First-principles data

EuC2 (I4/mmm) / r2SCAN / largest spin moment on one atom 6.631 μB
Cs2NiPdCoS4 (C2/m) / LDA+U / largest spin moment on one atom 2.000 μB
VZnBr4 (C2/m) / PBEsol+SOC (remark: not the ground state) / largest spin moment on one atom 2.584 μB / largest orbital moment on one atom, in size 0.013 μB
NaAlVO4 (I-4) / HSE06 / largest spin moment on one atom 0.925 μB
NaCrTiS4 (Cm), at 10 GPa / HLE17 / largest spin moment on one atom 3.168 μB
MnTiF6 (Fm-3m) / PBEsol+U / largest spin moment on one atom 4.593 μB
NiPtF6 (R-3), ε_biax = +1.5% in the (10-10) plane, all other strains zero / PBEsol / largest spin moment on one atom 1.611 μB / energy relative to the unstrained cell 2.141 meV/atom / mean in-plane stress, positive in tension 1.853 GPa
ordered Cs0.5Rb1.5FeO2 (Amm2) / r²SCAN+rVV10 / largest spin moment on one atom 3.112 μB
Eu2CdBi2 (Cmc21) / HSE12s (remark: doubtful: it relaxed to a cell whose proportions differ from the given one's by over 8%) / largest spin moment on one atom 7.016 μB
VTl2F4 (I4/mmm), under biaxial strain of +0.8% in the (001) plane / AM05+U / largest spin moment on one atom 2.706 μB
Rb2MnF5Br (I4mm) / RS-DDH / largest spin moment on one atom 3.003 μB
AgCuF6 (R-3), under biaxial strain of -1.2% in the (11-20) plane / r2SCAN / largest spin moment on one atom 1.076 μB / energy relative to the unstrained cell 1.135 meV/atom / mean in-plane stress, positive in tension -1.251 GPa
Mg3NiO4 (Pm-3m) / SCAN+rVV10 / largest spin moment on one atom 1.560 μB
ScFeO3 (Amm2) / HSEsol (remark: not the ground state) / largest spin moment on one atom 3.986 μB [lab value: ScFeO3 (R3c): ordered moment = 3.71 μB (for Fe, 5 K, neutron powder diffraction)]
ZnMoF6 (R-3) / BEEF-vdW / largest spin moment on one atom 1.718 μB
TiVZn4 (F-43m) / r²SCAN-L (remark: not the ground state; doubtful: differences from other cells or methods may come from unequal k-meshes, smearings or other settings) / largest spin moment on one atom 2.118 μB
Ni2PbO4 (Fd-3m) / HISS / largest spin moment on one atom 1.763 μB
PbOsF6 (R-3) / r2SCAN / largest spin moment on one atom 1.196 μB
RuAlCl6 (R-3m), ε_[0001] = +1%, uniaxial / r2SCAN (remark: not the ground state) / largest spin moment on one atom 0.761 μB
OsHCl6 (C2/m), at 2 GPa / LDA / largest spin moment on one atom 1.289 μB
MnS2 (R-3m) / r2SCAN / largest spin moment on one atom 3.160 μB [lab value: MnS2 (pyrite, Pa-3): ordered moment = 5 μB (for Mn)]
VClBr3 (Pmn21), at 2 GPa / sX-LDA / largest spin moment on one atom 1.353 μB
CaMnCr4Se8 (F-43m), ε = +1% along [111], all other strain components zero / HLE16 / largest spin moment on one atom 4.529 μB
Eu2FeH6 (Fm-3m), under biaxial strain of +0.5% in the (001) plane / r2SCAN / largest spin moment on one atom 6.801 μB / energy relative to the unstrained cell 0.221 meV/atom / mean in-plane stress, positive in tension 0.659 GPa
Ti6WO12 (R-3) / HSE06 / largest spin moment on one atom 0.668 μB
Cs2NiF5 (P4/mmm), ε_[001] = -2.4%, uniaxial / r²SCAN+rVV10 / largest spin moment on one atom 0.826 μB / energy relative to the unstrained cell 2.618 meV/atom / uniaxial stress, positive in tension -1.766 GPa
L21 TiFe2Ge, same cell size and shape as TiFe2Si / BEEF-vdW / largest spin moment on one atom 0.000 μB
tetragonal copper nitroprusside (FeCuC5N6O), under biaxial strain of +2.4% in the (001) plane / DSH / largest spin moment on one atom 1.129 μB
Sr2MnTeO6 (I4/m) / PBEsol (remark: not the ground state) / largest spin moment on one atom 4.074 μB
BaCo2F6 (P-31m), ε_[11-20] = +2.4%, uniaxial / LDA+U / largest spin moment on one atom 2.714 μB
SrMoF6 (P312) / rSCAN / largest spin moment on one atom 1.731 μB
ordered MnS0.25Te0.75 (R3m) / HSE06 (remark: not the ground state) / largest spin moment on one atom 4.680 μB